{"compound": "tetragonal AgCu2In", "space_group": "P4/mmm, tetragonal", "method": "DFT-r2SCAN", "D(E) averaged from about 0.4 eV below to about 0.4 eV above EF [states/eV per atom]": 0.263}
{"compound": "zirconium disulfide", "system": "freestanding sheet, double layer, interlayer rotation 180°, S at the Zr top site", "method": "DFT-HSE06", "calculated energy gap [eV]": 1.82}
{"compound": "InScSTe2", "system": "freestanding sheet, bilayer, one layer rotated by 180°, S over deeper-lying Te", "method": "PBE+D3(BJ)", "lattice constant a [Å]": 4.057, "mean nearest-neighbour distance [Å]": 2.750, "thickness t measured between outermost atomic centres [Å]": 15.88, "centre-to-centre interlayer spacing [Å]": 9.347}
{"compound": "orthorhombic ordered GaP0.75As0.25", "space_group": "Amm2, orthorhombic", "method": "mBJ", "calculated energy gap [eV]": 2.10, "measured": "GaP0.75As0.25 (alloy, F-43m): band gap = 2.12 eV (300 K, indirect, single-crystal epitaxial film, optical measurement)"}
{"compound": "tetragonal ordered PbSe0.5S0.5", "space_group": "P4/nmm, tetragonal", "system": "(4+4) SL", "method": "DFT-PBE", "average volume per atom [A^3/atom]": 28.6}
{"compound": "orthorhombic FePt2Ni", "space_group": "Pmmm, orthorhombic", "method": "DFT-PBEsol", "average volume per atom [A^3/atom]": 13.1}
{"compound": "cubic Li2AgBi", "space_group": "F-43m, cubic", "method": "DFT-r2SCAN", "lattice constant a [Å]": 6.781, "density [g/cm^3]": 7.046, "mean nearest-neighbour distance [Å]": 2.936, "avg. distance from Bi to its 8 NNs [Å]": 2.936, "measured": "a = 6.736 Å (diffraction)"}
{"compound": "GaCBr", "system": "freestanding sheet", "method": "PET-OMat-S (machine-learned potential)", "remark": "doubtful: it includes the strain energy of another functional's geometry", "ΔHf [eV per atom]": 0.02}